{"compound": "Sn2SiGe3", "space_group": "No. 8", "method": "PET-OMat-S (machine-learned potential)", "bulk modulus B [GPa]": 51}
{"compound": "YSc5N6", "space_group": "No. 12", "method": "PBE", "formation energy [eV atom⁻¹]": -1.85}
{"compound": "(0001)-oriented Mg2Pt3O8 surface", "space_group": "No. 166", "system": "t_film = 9.7 Å", "method": "PBEsol", "surface energy per unit area [J m-2]": 0.67}
{"compound": "(11-20)-oriented CoPtNi surface", "space_group": "No. 156", "system": "t_film = 5.2 Å", "method": "PBEsol", "total magnetic moment per atom [μB per atom]": 1.00}
{"compound": "HfZrN2", "space_group": "P4/mmm", "system": "(110) surface, 4.6 Å film", "method": "WC", "remark": "doubtful: it includes the strain energy of another functional's geometry", "surface energy per unit area [J m-2]": 1.73}
{"compound": "GaAlO3", "space_group": "R-3", "system": "(0001) surface, 8.8 Å film", "method": "PBE", "VBM depth below vacuum [eV]": 6.59}
{"compound": "(010)-oriented IrCoSi2 surface", "space_group": "No. 26", "system": "t_film = 6.2 Å", "method": "PBE", "mean nearest-neighbour distance [Å]": 2.274, "height difference between the highest and lowest nuclei in the film [Å]": 5.115, "separation of the closest pair of atoms [Å]": 2.266}
{"compound": "ordered W0.5Mo0.5Te2", "space_group": "No. 6", "system": "2D form, 2L", "method": "PBE+D3(BJ)", "work function [eV]": 4.42}
{"compound": "(001)-oriented W2MoSi6 surface", "space_group": "No. 21", "system": "t_film = 6.6 Å", "method": "MS2", "remark": "doubtful: it includes the strain energy of another functional's geometry", "surface energy per unit area [J m-2]": 2.35}
{"compound": "ferroelectric LiNbO3", "space_group": "R3c", "system": "(11-20) surface, 10.4 Å film", "method": "HSE06@PBE", "electron affinity χ [eV]": 2.81, "expt.": "LiNbO3 (R3c): electron affinity = 1.5 eV"}
{"compound": "(110)-oriented rock-salt NaH surface", "system": "t_film = 5.1 Å", "method": "PET-OMat-S (machine-learned potential)", "surface energy per unit area [J m-2]": 0.47}
{"compound": "chalcopyrite CuInSe2", "space_group": "No. 122", "method": "r2SCAN", "arithmetic mean of the Voigt and Reuss shear moduli [GPa]": 23.26, "E_VRH [GPa]": 61.93, "elastic tensor component C11 [GPa]": 79.27, "elastic tensor component C12 [GPa]": 51.77, "elastic tensor component C13 [GPa]": 52.05, "elastic tensor component C33 [GPa]": 80.14, "expt.": "shear modulus = 21.81 GPa (polycrystal, 295 K, from pulse-echo speeds of sound), Young's modulus = 68.8 GPa (chalcopyrite, ultrasound)"}
{"compound": "TaWMo2Se8", "space_group": "No. 25", "method": "PBE+D3(BJ)", "remark": "doubtful", "N(E) within ~0.4 eV of EF [states/eV per atom]": 0.273}
{"compound": "Sn3Se4S2", "space_group": "P-1", "method": "SevenNet-0+D3(BJ) (machine-learned potential)", "remark": "without LO-TO splitting", "highest optical phonon frequency at Γ [cm^-1]": 256}
{"compound": "rock-salt SnS", "space_group": "Fm-3m", "method": "PBE", "volume [Å³ per atom]": 24.8, "expt.": "volume = 24.39 Å³/atom (diffraction)"}
{"compound": "BN", "space_group": "No. 187", "system": "2D form, 1L", "method": "vdW-DF-cx", "cleavage energy Ecl [J m-2]": 0.55}
{"compound": "ordered SnS1.5Se0.5", "space_group": "No. 156", "system": "I-on-Se substitution, sublattice concentration 1/4", "method": "PBE+D3(BJ)", "lattice parameter a [Å]": 3.729, "c [Å]": 11.94, "average distance from the dopant site to its 3 nearest neighbors [Å]": 3.025, "relative change in volume per atom [%]": 2.828}
{"compound": "Mg2CdZn3O6", "space_group": "No. 156", "method": "PBE", "lattice parameter a [Å]": 3.337, "c [Å]": 16.16}
{"compound": "CuPt-type In0.5Al0.5P", "method": "r2SCAN", "theoretical energy band gap [eV]": 1.68, "expt.": "In0.5Al0.5P (alloy, F-43m): smallest direct gap = 2.69 eV (film, 5 K)"}
{"compound": "(11-20)-oriented Na2Li2TeSe surface", "space_group": "No. 160", "system": "t_film = 9.4 Å", "method": "r2SCAN+D3(BJ)", "electron affinity χ [eV]": 1.82}
{"compound": "YSc2N3", "space_group": "No. 10", "system": "neutral F at an interstitial site, 24-atom supercell, referenced to the pure elements", "method": "PBE", "formation enthalpy [eV]": -1.14}
{"compound": "PtSeTe", "space_group": "P3m1", "system": "sheet, 5 layers", "method": "PBE+D3(BJ)", "mean nearest-neighbour distance [Å]": 2.607, "thickness between the outermost atoms [Å]": 22.43, "average layer spacing d_avg [Å]": 4.939}
{"compound": "In2SbI", "system": "sheet", "method": "revTPSS", "remark": "doubtful", "electron affinity χ [eV]": 3.81}
{"compound": "fcc Mg", "system": "substitutional Au, sublattice concentration 1/27", "method": "rSCAN", "N(E) within ~0.4 eV of EF [states/eV per atom]": 0.436}